First-principles data

formula & space group & case & method & remark & result & expt. \\
\hline
ordered In$_{0.25}$Ga$_{0.75}$P$_{0.75}$Sb$_{0.25}$ & R3m, rhombohedral & -0.5% biaxial strain in the (0001) plane & DFT (r2SCAN) & doubtful: the gap is so narrow that the bands may be crossed or inverted & theoretical bandgap energy 0.03 eV & - \\
wurtzite cadmium sulphide & - & -1.5% uniaxial strain along [1-100] & DFT (r2SCAN) & without LO-TO splitting & highest optical phonon frequency at Γ 298 cm^-1 & CdS (F-43m): highest zone-centre phonon 246 cm⁻¹ (film, 4.1 nm, 100 K, in situ resonant Raman) \\
Sn6STe5 & P-3m1 & -3% biaxial strain in the (10-10) plane & DFT (r2SCAN) & - & minimum optical phonon frequency ω$_{min}$ at the Γ point (imaginary modes negative) -70.10 cm^-1 & - \\
BeHgZn2S4 & R3m & -0.75% uniaxial strain along [1-100] & DFT (r2SCAN) & - & strain energy 0.268 meV/atom; stress along the uniaxial loading direction (positive for tension) -0.587 GPa & - \\
Ga$_2$SeTe$_2$ & Cc, monoclinic & - & DFT (PBEsol) & - & formation enthalpy -0.36 eV/atom & - \\
CsInS$_2$ & R$\bar{3}$m, rhombohedral & - & vdW-DF2 & - & minimum optical phonon frequency ω$_{min}$ at the Γ point (imaginary modes negative) 55.25 cm^-1 & - \\
MoNiCuAl & F-43m & on the lattice of TiNiCuAl & AM05+SOC & - & theoretical bandgap energy 0.00 eV & - \\
Fe3MoAl2 & P3m1 & - & LAK & doubtful: it includes the strain energy of another functional's geometry & excess enthalpy over a mechanical mixture of P$\bar{3}$m1 Fe$_2$Al and P$\bar{3}$m1 Mo$_2$Al 134.5 meV/atom & - \\
Cu$_2$InRh$_3$ & P4/mmm, tetragonal & - & r²SCAN+D3(BJ) & - & cell volume per atom 13.8 Å³ per atom & - \\
As$_2$HfPdSr & I$\bar{4}$m2, tetragonal & on the lattice of SrHfNiAs2 & hybrid DFT (HSE06) & - & minimum optical phonon frequency ω$_{min}$ at the Γ point (imaginary modes negative) 77.01 cm^-1 & - \\
L12 Au3Ni & Pm-3m & - & DFT (r2SCAN) & - & formation enthalpy 0.11 eV/atom & - \\
Ti3AlC & Pm-3m & - & DFT (PBEsol) & - & bulk modulus B 164 GPa & bulk modulus 140.4 GPa (powder) \\
AgRh$_2$V & Ama2, orthorhombic & - & hybrid DFT (HSE06) & - & density of states within about 0.2 eV of the Fermi energy 0.320 states/eV per atom & - \\
Eu3Bi2 & P-3m1 & - & SevenNet-0 (machine-learned potential) & - & minimum optical phonon frequency ω$_{min}$ at the Γ point (imaginary modes negative) 37.79 cm^-1 & - \\
ordered Hg$_{0.125}$Zn$_{0.875}$S$_{0.875}$Se$_{0.125}$ & P3m1, trigonal & - & GW (G₀W₀@PBE) & - & theoretical bandgap energy 0.97 eV & - \\
Pb2CdS3 & Immm & - & r²SCANh & - & theoretical bandgap energy 1.30 eV & - \\
ordered Ba$_{0.25}$Sr$_{0.75}$O & Pm$\bar{3}$m, cubic & - & r²SCAN+D3(BJ)-ATM & - & formation enthalpy -2.94 eV/atom & - \\
ordered Sn$_{0.375}$Si$_{0.625}$ & Cm, monoclinic & - & MACE-MPA-0 (machine-learned potential) & - & cell volume per atom 25.5 Å³ per atom & - \\
Bi$_3$Cs$_3$SSe$_3$Te$_2$ & Cm, monoclinic & - & HISS & - & theoretical bandgap energy 1.84 eV & - \\
magnesium tetraphosphide & P2$_1$/c, monoclinic & - & DFT (PBEsol) & without LO-TO splitting & highest optical phonon frequency at Γ 479 cm^-1 & - \\
ordered Sr$_{1.5}$Ca$_{0.5}$Zn & P4/mmm, tetragonal & - & r²SCAN+D4 & - & cell volume per atom 35.3 Å³ per atom & - \\
BeTe$_4$Zn$_3$ & P$\bar{4}$m2, tetragonal & - & PBEsol+U & - & theoretical lowest direct band-gap energy E$_{dir}$ 1.664 eV & - \\
Al$_6$Sc$_2$Y & P6/mmm, hexagonal & - & DFT (PBEsol) & - & elastic constant C$_{33}$ 121.7 GPa; elastic constant C$_{44}$ 77.42 GPa; Voigt-Reuss-Hill Poisson ratio ν$_{VRH}$ 0.182; polycrystalline longitudinal sound velocity 7.239 km/s; polycrystalline shear wave velocity 4.513 km/s; θ$_D$^el 556.2 K & - \\
MgPt$_2$Sb$_2$Y & P$\bar{4}$m2, tetragonal & - & sX-LDA & - & theoretical bandgap energy 0.00 eV & - \\